Calculations on trigonal PbAl₂GeO₆ (P3̄m1) with PBE+D3(BJ) yield a formation energy of -1.94 eV/atom. Calculations on rhombohedral LuFeCrO₄ (R3m) (+3.6% uniaxial strain along [0001]) with PBE yield a magnetic moment of 1.07 μB/atom. Calculations on β-NaFeO2-type LiInSe₂ (-3% biaxial strain in the (010) plane) with PBEsol yield a lowest optical phonon at the zone centre (negative if imaginary) of 39.32 cm⁻¹, a mean electronic relative permittivity of 6.009 and a long-wavelength refractive index (mean over directions) of 2.451. Experiment gives LiInSe2 (Pna21) a refractive index of 2.5228 (single crystal, at 500 nm, least principal value, as-grown crystal, n_X). Calculations on orthorhombic PbHfO₃ (Pbam) (+1% uniaxial strain along [010], other dimensions held) with CHGNet 0.3.0 (machine-learned potential) yield an energy relative to the unstrained cell of 0.936 meV/atom and a uniaxial stress, positive in tension of 2.124 GPa. Calculations on trigonal ZnSnN₂ (P3m1) with r²SCAN (remark: doubtful: it includes the strain energy of another functional's geometry) yield a formation energy of 0.03 eV/atom. Calculations on hexagonal ordered PdSe₀.₅Te₀.₅ (P6̄m2) with WC yield a density of states within about 0.2 eV of the Fermi level of 0.549 states/eV per atom. With PBEsol, we obtain for elpasolite Rb₂KInF₆ a hole mass (harmonic mean over directions) of 2.104 m_e. Calculations on HfSnS4 (P-3m1) (at 1 GPa) with PBE+D3(BJ) yield a lowest optical phonon at the zone centre (negative if imaginary) of 29.70 cm⁻¹, a mean electronic relative permittivity of 8.641 and a long-wavelength refractive index (mean over directions) of 2.940. With PBEsol, we obtain for trigonal HfTe₂ (P3̄m1) a volume of 28.6 Å³/atom. With r²SCAN, we obtain for tetragonal Sr₂HfNbO₆ (P4/mmm) a formation energy of -3.32 eV/atom. Calculations on hexagonal CuSe (P6₃mc) with LDA yield a formation energy of -0.09 eV/atom. As measured, CuSe (P63/mmc) has a formation enthalpy of -39.6 kJ/mol (at 298 K, by calorimetry). Calculations on TaNbN2 (Pmma) with PET-OMat-S (machine-learned potential) (remark: without LO-TO splitting) yield a highest zone-center phonon of 644 cm-1. With PET-OMat-S (machine-learned potential), we obtain for 4H-Ge (+3.38% shear strain between [1-100] and [0001]) an energy relative to the unstrained cell of 2.997 meV/atom and a shear stress of 1.203 GPa. With LDA, we obtain for monoclinic PdNi₃Si₄ (Pm) (+2.25% biaxial strain in the (100) plane) a density of states within about 0.2 eV of the Fermi level of 0.324 states/eV per atom. Calculations on a sheet of Pt3SSe5 with HSE06 yield a calculated band gap of 2.07 eV. Calculations on Ba2PbWO6 (I4/m) (on the lattice of Ba2CaWO6) with PBEsol yield an electron effective mass of 0.61 m_e. With r²SCAN, we obtain for HgZnSTe (P3m1) (-0.75% biaxial strain in the (0001) plane) an energy relative to the unstrained cell of 1.036 meV/atom and a mean in-plane stress, positive in tension of -0.769 GPa. Calculations on TeMoO6 (P4/mbm) with CHGNet 0.3.0 (machine-learned potential) yield a volume of 13.7 Å³/atom. With PET-MAD-S 1.6 (machine-learned potential), we obtain for orthorhombic WTi₃Si₄ (Pmm2) a lowest optical phonon at the zone centre (negative if imaginary) of 72.04 cm⁻¹. Calculations on GaScAl2O6 (R3) (-0.75% biaxial strain in the (0001) plane) with LDA yield a hole mass (harmonic mean over directions) of 1.591 m_e. Calculations on a sheet of ZrS₂ (on the lattice of ZrSe2) with PBEsol yield an ionization potential of 6.56 eV. With RPBE, we obtain for SrAg2Si2 (I4/mmm) (+3% biaxial strain in the (001) plane, other dimensions held) a density of states within about 0.2 eV of the Fermi level of 0.320 states/eV per atom. Calculations on rhombohedral CaGa₂As₂ (R3̄m) (+1% uniaxial strain along [11-20]) with PBE yield a volume of 23.9 Å³/atom. With LDA, we obtain for monoclinic TaMo₂ReS₈ (P2/m) (at 3 GPa) a density of states within about 0.4 eV of the Fermi level of 0.424 states/eV per atom.